DFT (r2SCAN) gives the point defect Al_Zn in BeS2Zn (Pna2_1, orthorhombic) (1 out of 8) a cell parameter a of 6.203 Å, a unit-cell parameter b of 7.315 Å, a unit-cell edge length c of 5.953 Å, a mean dopant–neighbour distance over the 4 closest atoms of 2.291 Å and a relative variation of the volume per atom of 0.361 %.
DFT (r2SCAN) gives the point defect Ir_Co (next to 12 Co) in AlCo7 (Fm-3m, cubic) (1 out of 28) a cell parameter a of 7.112 Å, a mean dopant–neighbour distance over the 12 closest atoms of 2.548 Å and a relative variation of the volume per atom of 1.187 %.
DFT (PBEsol) gives a (110) slab of AlOs (thickness t ≈ 11 Å) a cell parameter a of 2.995 Å, a unit-cell parameter b of 4.235 Å, an average nearest-neighbor distance of 2.577 Å and a separation of the outermost nuclei along the surface normal of 8.626 Å.
In experiments on MoN4Zn3 (Pmn21), a = 6.549, b = 5.673, c = 5.311 Å (295 K, diffraction, on the paper's own axes). DFT (r2SCAN) gives wurtzite-derived MoN4Zn3 a cell parameter a of 6.507 Å, a unit-cell parameter b of 5.631 Å and a unit-cell edge length c of 5.304 Å.
DFT (r2SCAN) predicts that CuGaSc (Pnma, orthorhombic) has a cell parameter a of 6.516 Å, a unit-cell parameter b of 4.186 Å, a unit-cell edge length c of 7.221 Å, a volumetric mass density of 6.011 g/cm³, an average nearest-neighbor distance of 2.571 Å and an average bond length from Cu to its 10 closest atoms of 2.759 Å.
DFT (r2SCAN) predicts that the point defect Sn_Si in Cr3Si (Pm-3n, cubic) (1 out of 8) has a cell parameter a of 4.510 Å, a mean dopant–neighbour distance over the 12 closest atoms of 2.617 Å and a relative variation of the volume per atom of 2.555 %.
Experimentally, La2Cu2O5 (Pbam) has a = 5.549, b = 10.477, c = 3.88 Å (diffraction, on the paper's own axes). DFT (PBEsol) gives La2Cu2O5 (Pbam) a cell parameter a of 5.381 Å, a unit-cell parameter b of 10.41 Å and a unit-cell edge length c of 3.871 Å.
DFT (r2SCAN) gives the point defect Br_Se (site 2 of 2) in SSeTe2Zn4 (R3m, rhombohedral) (1 out of 6) a cell parameter a of 4.156 Å, a unit-cell edge length c of 80.87 Å, a mean dopant–neighbour distance over the 4 closest atoms of 2.724 Å and a relative variation of the volume per atom of 1.770 %.
DFT (r2SCAN) gives the point defect Zn_In in AlInZr6 (P4/mmm, tetragonal) (1 out of 4) a cell parameter a of 4.406 Å, a unit-cell edge length c of 8.814 Å, a mean dopant–neighbour distance over the 12 closest atoms of 3.109 Å and a relative variation of the volume per atom of -1.042 %.
DFT (r2SCAN) gives Sc2Pd3Sn2 (R3m) a cell parameter a of 4.567 Å and a unit-cell edge length c of 22.30 Å.
DFT (r2SCAN) gives Hg substituting for Au in TiAu2Cu (P4/mmm) (1 in 16) a cell parameter a of 3.017 Å, a unit-cell edge length c of 6.936 Å, a mean dopant–neighbour distance over the 13 closest atoms of 2.890 Å and a relative variation of the volume per atom of 0.594 %.
DFT (PBEsol) predicts that Ca6Mg5Al (C2/m) has a cell parameter a of 9.524 Å, a unit-cell parameter b of 16.40 Å and a unit-cell edge length c of 5.456 Å.
DFT (r2SCAN) predicts that Ge3SiC4 (Cm) has a cell parameter a of 6.508 Å, a unit-cell parameter b of 6.513 Å and a unit-cell edge length c of 5.495 Å.
Measurements on B6Sr (Pm-3m) find a = 4.2 Å (CaB6 type (D21)). DFT (r2SCAN) gives B6Sr (Pm-3m, cubic) a cell parameter a of 4.191 Å.
DFT (PBEsol) gives the point defect Al_Fe in Co4FeIr (Pmmm, orthorhombic) (1 out of 6) (remark: not the ground state) a cell parameter a of 2.555 Å, a unit-cell parameter b of 3.479 Å, a unit-cell edge length c of 7.546 Å, a mean dopant–neighbour distance over the 12 closest atoms of 2.517 Å and a relative variation of the volume per atom of 0.141 %.
As measured, BaPb2C2O6F2 (R-3m) has a = 5.186, c = 23.488 Å (293 K, diffraction). r²SCAN+D3(BJ) gives BaPb2C2O6F2 (R-3m) a cell parameter a of 5.158 Å and a unit-cell edge length c of 23.34 Å.